DFT results

r2SCANh gives SnGe2O6 [P-31m, trigonal] a computed band gap of 3.3 eV.
GW (G0W0@r2SCAN) predicts that InAlB2N4 [Pm] has a computed band gap of 3.6 eV.
HSE gives SnC (tin monocarbide) [P6_3mc, hexagonal] a computed band gap of 1.7 eV.
In experiments on TiO2 (I41/amd), the band gap is 3.2 eV (anatase). r2SCAN0 gives anatase (titanium(IV) oxide) a computed band gap of 4.7 eV.
GGA-PBEsol predicts that LuInSb2O8 [Cm, monoclinic] has a computed band gap of 1.6 eV.
DFT-LDA predicts that ordered AlP0.5Sb0.5 [Pmn2_1, orthorhombic] has a computed band gap of 0.4 eV.
MN15-L gives the palladium boride Pd2B [Pnnm, orthorhombic] a computed band gap of 0.0 eV.
Experimentally, CsInTe2 (I4/mcm) has a band gap of 2.16 eV. DD-r2SCANH predicts that CsInTe2 [I-4m2] has a computed band gap of 1.7 eV.
HSE gives the magnesium zinc telluride MgZn5Te6 [P3m1, trigonal] (+1.6% biaxial strain in the (10-10) plane) a computed band gap of 2.1 eV.
evGW@r2SCAN gives the magnesium cadmium zinc selenide MgCdZn2Se4 [Amm2, orthorhombic] a computed band gap of 2.8 eV.
optB86b-vdW gives Hf2Pt2ZnHg [C2/m] (+1.6% biaxial strain in the (001) plane, other dimensions held) a computed band gap of 0.0 eV.
HISS+SOC predicts that InGa2B2As5 [R3m] (at 6 GPa) has a computed band gap of 0.6 eV.
evGW0@r2SCAN predicts that GeSi2 [P-3m1, trigonal] (+3% biaxial strain in the (0001) plane, other dimensions held) has a computed band gap of 1.0 eV.
HSE gives Ca3P2 (tricalcium diphosphide) [P-3m1, trigonal] a computed band gap of 1.6 eV.
r²SCAN predicts that the gallium aluminum arsenide GaAl2As3 [P3m1, trigonal] (+2.4% biaxial strain in the (11-20) plane, other dimensions held) has a computed band gap of 1.2 eV.
Experimentally, unstrained GeS2 (amorphous) has an optical gap of 3.07 eV. r2SCAN+D3(BJ) gives GeS2 (germanium disulphide) [Pna2_1, orthorhombic] (on the lattice of SiS2) a computed band gap of 2.7 eV.
SG4 predicts that the scandium nickel germanide ScNiGe [P6_3mc, hexagonal] has a computed band gap of 0.0 eV.
r2SCAN0+SOC predicts that PbCd4S3Se2 [C2/m, monoclinic] has a computed band gap of 1.8 eV.
Measurements on MgSe (zincblende, F-43m) find a band gap of 4.0 eV. HSE predicts that NiAs-type magnesium selenide has a computed band gap of 3.3 eV.
optB88-vdW gives RuIrGa2 intermetallic [Fm-3m, cubic] a computed band gap of 0.0 eV.
Experiment gives SnS2 (P63mc) a band gap of 2.22 eV (4-layer polytype, optical absorption). HSEsol gives 4H-stannic sulfide a computed band gap of 2.1 eV.
r2SCAN+rVV10 predicts that HgSb2S4 [C2/m, monoclinic] has a computed band gap of 1.3 eV.
r2SCAN0 gives BiSeO [I4/mmm] (+2% uniaxial strain along [001]) a computed band gap of 2.0 eV.
HSEsol predicts that the copper scandium aluminum oxide CuScAl4O8 [R3m, rhombohedral] has a computed band gap of 3.0 eV.
In experiments on GaAs (F-43m), the band gap is 1.4 eV (cubic, 298 K). DFT-LDA gives GaAs (gallium monoarsenide) a computed band gap of 0.5 eV.
r²SCAN predicts that MoPt3 intermetallic [P4/mmm, tetragonal] has a computed band gap of 0.0 eV.
evGW0@r2SCAN gives Au2ZnSiTe4 [I-4, tetragonal] a computed band gap of 0.5 eV.
mBEEF predicts that the lutetium indium germanide Lu2InGe [Amm2, orthorhombic] has a computed band gap of 0.0 eV.
HSE predicts that HfZrO4 [Cmmm] has a computed band gap of 5.2 eV.
DFT-LDA gives the calcium aluminum fluoride CaAlF6 [Fm-3m, cubic] (+0.75% uniaxial strain along [111]) a computed band gap of 0.0 eV.
In experiments on LaNbO4 (monoclinic fergusonite, C2/c), the band gap is 4.35 eV (powder, UV-vis diffuse reflectance). PBEsol+U gives LaNbO4 (lanthanum orthoniobate) [I4_1/amd, tetragonal] a computed band gap of 4.1 eV.
HISS+SOC gives Zr3Si3N8 [R-3m, rhombohedral] a computed band gap of 2.7 eV.